[MACE-MPA-0 (machine-learned potential)] PtHfSr2O6 in Fm-3m, #225: energy of formation = -2.61 eV/atom
[MACE-MPA-0 (machine-learned potential)] Sr5Te4Se in C2/m, #12: shear modulus (Hill average) = 21.83 GPa, Young's modulus (Hill average) = 54.11 GPa, Poisson's ratio (Hill average) = 0.239, longitudinal speed of sound in a polycrystal = 3.695 km/s, transverse speed of sound in a polycrystal = 2.163 km/s, elastic Debye temperature = 215.1 K
[PET-OMat-S (machine-learned potential)] MoPbF6 in I4/m, #87 (remark: without LO-TO splitting): top optical phonon = 577 cm-1
[DFT (PBEsol)] Y2LaO4 in Cmcm, #63, +0.75% isotropic strain within the (001) plane: energy relative to the unstrained cell = 1.378 meV/atom, mean in-plane stress, positive in tension = 2.056 GPa
[DFT (r2SCAN)] Cd4S3Se in Pc, #7: energy relative to the Pmn21 order = 1.177 meV/atom
[DFT (LDA)] CsCl-type RuV, initial space group P4/mmm: density of states within about 0.2 eV of the Fermi level = 1.568 states/eV per atom, mean Fermi velocity = 3.183 10⁵ m/s, shear modulus (Hill average) = 81.95 GPa, Young's modulus (Hill average) = 224.5 GPa, elastic constant C11 = 358.2 GPa, elastic constant C12 = 251.4 GPa
[BEEF-vdW] CrTa5 in P-3m1, #164: volume = 17.3 Å³/atom
[rev-vdW-DF2] aluminum chloride (AlCl3) in P2_1/c, #14, external pressure of 8 GPa: volume = 18.7 Å³/atom; vs measured: AlCl3 (C2/m) at ambient pressure: volume = 22.09 Å³/atom (diffraction)
[TM] KPtO6I in P312: energy of formation = -0.85 eV/atom
[PBEsol+DMFT] Ba3RuO5 in Immm: largest lasting moment of a d shell in the paramagnet = 1.371 μB, largest instantaneous moment of a d shell = 1.901 μB, mass enhancement of the quasiparticles = 3.404
[DFT (r2SCAN)] coesite (silica), +2% (100) biaxial strain, out-of-plane dimension fixed: hole mass (harmonic mean over directions) = 3.179 m_e, median energy of the optical transitions = 14.19 eV, energy relative to the unstrained cell = 6.337 meV/atom, mean in-plane stress, positive in tension = 4.901 GPa
[TASK] Sn2ZrS4Se2 in Cm, #8: theoretical smallest direct gap = 1.810 eV
[DFT (r2SCAN)] AuInAs2 in C2/m, #12, -1.6% isotropic strain within the (001) plane: density of states within about 0.2 eV of the Fermi level = 0.233 states/eV per atom, mean Fermi velocity = 8.980 10⁵ m/s, energy relative to the unstrained cell = 4.402 meV/atom, mean in-plane stress, positive in tension = -1.745 GPa
[SOGGA] K2TaAlO6 in Fm-3m, -4.5% uniaxial strain along [001]: volume = 11.6 Å³/atom
[DFT (r2SCAN)] rosiaite-type lead metaantimonate, external pressure of 7.5 GPa: theoretical band gap = 2.39 eV; vs measured: PbSb2O6 (P-31m) at ambient pressure: band gap = 3.54 eV (powder, UV-vis diffuse reflectance)
[PET-MAD-S 1.6 (machine-learned potential)] Co3Ir2Si5 in C2/m, -0.8% uniaxial strain along [100]: volume = 11.9 Å³/atom
[PET-OMAD-S (machine-learned potential)] Sn2Pb2MgTe5 in R3m, #160: energy of formation = -0.42 eV/atom
[GW (G0W0@r2SCAN)] BaSr3O8 in Fmmm, -3% uniaxial strain along [001]: theoretical band gap = 5.06 eV
[DFT (r2SCAN)] MoPO5 in C2/c, #15: lattice constant a = 7.380 Å, lattice constant b = 7.362 Å, lattice constant c = 7.305 Å, density = 3.979 g/cm³, mean distance to the nearest neighbour = 1.628 Å, β of the conventional cell = 119.5 °; vs measured: MoPO5 (P4/n): density = 4.06 g/cm³ (single crystal, directly measured density)
[DFT (PBEsol)] Nb4Si2BC in P312, #149: density of states within about 0.4 eV of the Fermi level = 0.390 states/eV per atom
[DFT (PBEsol)] Ag5Te2Se in C2/c, #15, +2.4% isotropic strain within the (001) plane (remark: doubtful: the average over energy may be far from the value at the Fermi level itself, and can even change the other way): density of states within about 0.4 eV of the Fermi level = 0.366 states/eV per atom
[PET-OMat-S (machine-learned potential)] Hg2Zn5Se7 in R3m, #160: bulk modulus = 50 GPa
[DFT (r2SCAN)] NaCl-type tin telluride, ε = -2.4% along [001], all other strain components zero: mean distance to the nearest neighbour = 3.111 Å, shortest distance from Te to its first shell of neighbours = 3.111 Å, longest distance from Te to its first shell of neighbours = 3.188 Å
[DFT (r2SCAN)] Rb2TeCl4I2 in I4/m, on the lattice of Cs2TeCl4I2: shear modulus (Hill average) = 3.54 GPa, Young's modulus (Hill average) = 9.12 GPa, elastic constant C11 = 10.65 GPa, elastic constant C12 = 3.77 GPa, elastic constant C13 = 6.12 GPa
[DFT (LDA)] Hf4BC3 in Pm-3m, #221, uniaxial [111] strain of +2.4%: density of states within about 0.2 eV of the Fermi level = 0.260 states/eV per atom, energy relative to the unstrained cell = 7.686 meV/atom, uniaxial stress, positive in tension = 8.826 GPa
[MACE-MPA-0 (machine-learned potential)] ZrV3N4 in Cmmm (remark: without LO-TO splitting): top optical phonon = 542 cm-1
[SevenNet-l3i5 (machine-learned potential)] Al6CuRu2 in C2/m, #12, uniaxial [100] strain of +1.2% (remark: doubtful: it relaxed to a cell whose proportions differ from the given one's by over 8%): energy relative to the unstrained cell = 0.704 meV/atom, uniaxial stress, positive in tension = 1.322 GPa
[MACE-MPA-0 (machine-learned potential)] In2Ni3 in P-3m1, #164: volume = 16.0 Å³/atom
[PET-OMat-S (machine-learned potential)] cubic calcium metasilicate perovskite in Pm-3m, #221, uniaxial [001] strain of -3%: volume = 9.3 Å³/atom; vs measured: unstrained CaSiO3 (P-1): volume = 13.36 Å³/atom (diffraction)
[PET-OMat-S (machine-learned potential)] Pt7Zr4Ge6 in Im-3m, #229: longitudinal speed of sound in a polycrystal = 3.873 km/s, transverse speed of sound in a polycrystal = 1.402 km/s, elastic Debye temperature = 183.4 K
[PBEsol+SOC] WCo2Al in Fm-3m, on the lattice of TaCo2Al: theoretical band gap = 0.00 eV
[DFT (r2SCAN)] Ni3VSe4 in P-43m, #215: volume = 19.7 Å³/atom